Simulation summary

BAlP2 (space group P-4m2) by HSE06@PBE → calculated energy band gap 1.34 eV
Zn6SnO8 (space group Fm-3m) by SevenNet-l3i5 (machine-learned potential) → bulk modulus 139 GPa
In (space group I4/mmm), at p = 8 GPa by DFT (PBE) → volume per atom 23.5 Å^3/atom; vs observed: In (I4/mmm) at ambient pressure: volume = 25.49 Å³/atom (diffraction)
SnSi2 (space group I-4m2), (001) biaxial strain, ε∥ = -2.25%, ε⊥ = 0 by PET-OMAD-S (machine-learned potential) → strain-induced change in total energy 12.23 meV atom⁻¹, average in-plane stress (tensile positive) -3.744 GPa